Computed values

formula & symmetry & case & method & remark & result & expt. \\
\hline
WTiO4 & I-4m2 & (100) surface, 7.8 Å film & PBEsol & doubtful & average DOS within approximately ±0.2 eV of the Fermi level 0.131 states/eV per atom & - \\
gallium monosulfide (GaS) & R-3m & atomically thin sheet, 4-layer-thick film & HSE06@PBE & - & calculated energy gap 2.56 eV & GaS (3-layer polytype, R-3m): band gap 2.55 eV (film, room-temperature photoluminescence) \\
BiSbSeTe2 & Pm & atomically thin sheet, 2-layer-thick film & rev-vdW-DF2 & - & average electron effective mass 0.10 m0 & - \\
Ba2SbVO6 & P4/mmm & neutral H interstitial, 30-atom cell & vdW-DF-cx & - & average DOS within approximately ±0.4 eV of the Fermi level 0.242 states/eV per atom; spin polarisation of the electronic states near the Fermi level 78.56 %; total spin magnetic moment of the cell 4.442 Bohr magnetons; largest atomic spin magnetic moment 1.613 Bohr magnetons & - \\
K2BiAsSnS6 & P3 & - & LDA & - & ΔH_f -0.72 eV atom⁻¹ & - \\
ordered In0.5Al0.5P0.5Sb0.5 & R3m & (11-20) surface, 6.4 Å thick film & r2SCAN & - & ionisation energy 5.31 eV & - \\
Fe6CoPtPd2Ni2 & Cm & - & PBEsol & - & average distance between Pt and its 12 nearest neighbours 2.591 Å; average distance between Co and its 12 nearest neighbours 2.562 Å & - \\
ordered Hf0.75Zr0.25N & Pm-3m & O dopant on a N site (O_N) (next to 4 Hf and 2 Zr), substitution level 1/16 & PBEsol & - & average DOS within approximately ±0.4 eV of the Fermi level 0.295 states/eV per atom & - \\
Ga3Al2As5 & P1 & neutral As vacancy (site 3 of 5), 30-atom cell & LDA & doubtful: the moment doesn't fit the electron count, so bands are partly filled on this k-mesh & calculated energy of the lowest unoccupied state relative to the highest occupied state 0.000 eV & - \\
tungsten mononitride (WN) & P63mc & O dopant on a N site (O_N), substitution level 1/18 & PBE & - & unit-cell parameter a 2.906 Å; c-axis length 6.482 Å; average distance from the impurity site to the 4 nearest atoms 2.124 Å; relative change in volume per atom -0.085 % & - \\
La3Al2GaO9 & P-3m1 & neutral La monovacancy (V_La) (site 1 of 2), pure-element reservoirs, 45-atom supercell & PW91 & doubtful: it includes the strain energy of another functional's geometry & formation energy 11.50 eV & - \\
PdNi2 & P-3m1 & - & PET-OMat-S (machine-learned potential) & - & c44 70.96 GPa; ν_H 0.319; aggregate compressional wave velocity V_P 5.400 km/s; shear sound speed (polycrystalline) 2.783 km/s; θ_D from the mean sound velocity 399.8 K & - \\
rocksalt zirconium mononitride & Fm-3m & (0 0 1) surface, 9.2 Å thick film & PBE & - & E_surf 1.42 J m-2 & - \\
bismuth(III) telluride (Bi2Te3) & R-3m & atomically thin sheet, 3-layer-thick film & HSE06@PBE & - & ionisation energy 5.02 eV & Bi2Te3 (R-3m): ionisation energy 5.3 eV (photoemission threshold) \\
MgTaNbO6 & P-421m & (1 0 0) surface, 9.5 Å thick film & PBEsol & - & ionisation energy 8.01 eV & - \\
LiH & Fm-3m & (110) surface, 12.6 Å film & PBEsol & - & ionisation energy 4.19 eV & - \\